formula	symmetry	case	functional	result	experiment
AlNaGe	P4/nmm, No. 129	-	r2SCAN+rVV10	calculated density 3.26 g/cm^3; cohesive energy 3.23 eV/atom; DOS at the Fermi level 0.097 per eV per atom	-
PbCa2O4	Pbam, No. 55	-	r²SCAN	average volume per atom 14 Å³/atom	volume = 13.73 Å³/atom (diffraction)
Sr3SiO	C2221, No. 20	-	HSE06	calculated smallest direct gap 0.97 eV; calculated density 3.95 g/cm^3; decomposition energy (negative if stable) 27 meV atom⁻¹	Sr3SiO (Pnma): band gap = 0.84 eV (powder, diffuse reflectance)
LaRu2Si2	I4/mmm	-	r2SCAN+rVV10	average volume per atom 18 Å³/atom	-
Sn4IrSc	I4/mcm, No. 140	-	r²SCAN	integrated solar absorptance A_sol of an optically flat surface 44 %; LSPR quality factor −ε′/ε″ (λ = 633 nm) 0.00; optical reflectivity at a wavelength of 633 nm 54 %; visible light transmittance of a film 10 nm thick 21 %; variation of reflectance R with polarisation at 633 nm 5 points; imaginary part of the interband dielectric function averaged over 800–2500 nm 30.4	-
HgLiAs2O6	R-3, No. 148	-	r2SCAN+rVV10	average volume per atom 12 Å³/atom	-
Ca4AsCl5	P-3m1, No. 164	gap: HSE06, wavelength: 589, thickness: 500	r2SCAN with spin-orbit coupling, by independent particles and with the shift to HSE06's gap, where absorption reaches 1 per μm	optical absorption edge (taken at α = 1 μm⁻¹, SOC included) 3.03 eV	-
GaMgGeN3	P21, No. 4	-	HSE06	calculated band gap E_g 3.8 eV	-